Li₂NaSb (space group Fm-3m); DFT-PBEsol (remark: without LO-TO splitting); highest optical phonon frequency at Γ 302 cm^-1
PtRh₃ (space group P-6m2); DFT-PBEsol (remark: without LO-TO splitting); highest optical phonon frequency at Γ 244 cm^-1
InKSe₂ (space group I4/mcm); DFT-PBEsol (remark: without LO-TO splitting); highest optical phonon frequency at Γ 229 cm^-1
matlockite-type BaFCl (space group P4/nmm); PET-OMAD-S (machine-learned potential) (remark: without LO-TO splitting); highest optical phonon frequency at Γ 276 cm^-1
B1 SY, +1% uniaxial strain along [110]; DFT-r2SCAN (remark: without LO-TO splitting); highest optical phonon frequency at Γ 291 cm^-1
α-Sn (space group Fd-3m), at 2 GPa; GFN1-xTB (tight binding) (remark: without LO-TO splitting); highest optical phonon frequency at Γ 221 cm^-1; vs experiment: Sn (diamond cubic (alpha-Sn), Fd-3m): highest zone-centre phonon = 198 cm⁻¹ (film, 300 K, Raman spectroscopy)
Ga₃P₂Sb (space group P3m1); DFT-PBEsol (remark: without LO-TO splitting); highest optical phonon frequency at Γ 356 cm^-1; vs experiment: Ga3P2Sb (alloy, F-43m): highest zone-centre phonon = 335 cm⁻¹ (film, Raman scattering)
B2 RuV (space group Pm-3m); DFT-PBE (remark: without LO-TO splitting); highest optical phonon frequency at Γ 69 cm^-1
rock-salt PbSe (space group Fm-3m), at 6 GPa; DFT-PBE (remark: without LO-TO splitting); highest optical phonon frequency at Γ 79 cm^-1; vs experiment: PbSe (NaCl type, Fm-3m) at ambient pressure: zone-centre TO phonon = 44 cm⁻¹ (77 K)
Ba₂ClN (space group R-3m); DFT-PBEsol (remark: without LO-TO splitting); highest optical phonon frequency at Γ 360 cm^-1
rocksalt ClRb (space group Fm-3m); PET-OMAD-S (machine-learned potential) (remark: without LO-TO splitting); highest optical phonon frequency at Γ 111 cm^-1; vs experiment: ClRb (Fm-3m): highest zone-centre phonon = 118 cm⁻¹ (film, far-infrared transmission)
tetragonal H₂Ti, at 3 GPa; PET-OMAD-S (machine-learned potential) (remark: without LO-TO splitting); highest optical phonon frequency at Γ 1361 cm^-1
cubic CZr, at 3 GPa; DFT-PBEsol (remark: without LO-TO splitting); highest optical phonon frequency at Γ 453 cm^-1; vs experiment: CZr (Fm-3m) at ambient pressure: zone-centre TO phonon = 13 THz, or 434 cm⁻¹ (zone-centre optical mode, TO and LO not distinguished)
D022 TiAl3 (space group I4/mmm), -0.8% uniaxial strain along [001]; DFT-PBEsol (remark: without LO-TO splitting); highest optical phonon frequency at Γ 349 cm^-1
Al₂Ni (space group P-3m1); MACE-MPA-0 (machine-learned potential) (remark: without LO-TO splitting); highest optical phonon frequency at Γ 305 cm^-1
V₂W (space group Fd-3m); MACE-MPA-0 (machine-learned potential) (remark: without LO-TO splitting); highest optical phonon frequency at Γ 230 cm^-1